Computed values

(010)-oriented orthorhombic AuGaSe2 surface (Pna21), 12.8 Å thick layer by hybrid DFT (HSE06) → surface energy 0.12 J/m2
monoclinic BaSr4Ca8 (C2/m) by DFT (r2SCAN) → bulk modulus 14 GPa
ScTaCr4 (F-43m), Hf substituting for Sc, 1 in 4 by PET-MAD-S 1.6 (machine-learned potential) → ΔE_sub -0.49 eV
Ca3Co4Ga2 (C2/m), (110) surface, 7.6 Å film by PBEsol+DMFT → long-time d-shell moment in the paramagnet (maximum over sites) 1.254 μB, maximum short-time (τ = 0) d-shell moment 1.651 μB, m*/m_band 2.925
TaRuCoAl (F-43m), Ir substituting for Co, 1 in 8 by DFT (r2SCAN) → ΔE_sub -1.03 eV
SrCaGe4O10 (P1) by DFT-PBEsol → hole conductivity effective mass (directional harmonic mean) 2.717 m_e, median of the optical transition energies 9.498 eV, mixing energy relative to CaGe2O5 and SrGe2O5 in the P-1 structure 1.493 meV/atom
monoclinic WMoO6 (Pm), 2D sheet, 1-layer slab by HSE06@PBE → calculated bandgap energy 2.87 eV
tetragonal RbLiBr2 (P4/nmm) by DFT (r2SCAN) → average volume per atom 30.9 Å³/atom [observed: RbLiBr2 (Cmcm): volume 31.56 Å³/atom (diffraction)]
hexagonal Ti2AlN (P63/mmc), Nb substituting for Ti (Nb_Ti), 1 in every 16 substituted by DFT-PBEsol → ΔE_sub 0.82 eV
orthorhombic B4P3Sb (Amm2), neutral native Sb interstitial (Sb_i), 64-atom cell, chemical potentials of the pure elements by hybrid DFT (HSE06) (remark: doubtful: it includes the strain energy of another functional's geometry) → defect formation enthalpy ΔHf 7.11 eV
(110)-oriented tetragonal TiWCr2N2 surface (P4mm), 8.3 Å thick layer by DFT (r2SCAN) → average nearest-neighbor distance 2.001 angstrom, film thickness measured between the outermost atomic centers 6.740 angstrom, min. internuclear distance 1.934 angstrom
tetragonal CrPd14Ag (P4/mmm) by DFT-PBEsol → average DOS within approximately ±0.4 eV of the Fermi level 1.369 states/eV per atom, degree of spin polarisation around EF 19.68 %, maximum spin magnetic moment on a single atom 2.771 μB
(110)-oriented tetragonal InGaAsSb surface (P4mm), 16.1 Å thick layer by DFT (r2SCAN) → surface energy 0.20 J/m2
monoclinic Ga4Ge4Te3S (Pm) by rev-vdW-DF2 → average volume per atom 27.0 Å³/atom
rhombohedral MgAg4Al2 (R-3m) by hybrid DFT (HSE06) → average DOS within approximately ±0.4 eV of the Fermi level 0.227 states/eV per atom
triclinic SrBiBS4 (P-1), neutral S-on-Bi antisite (S_Bi), 28-atom cell, chemical potentials of the pure elements by DFT-PBEsol → defect formation enthalpy ΔHf 1.98 eV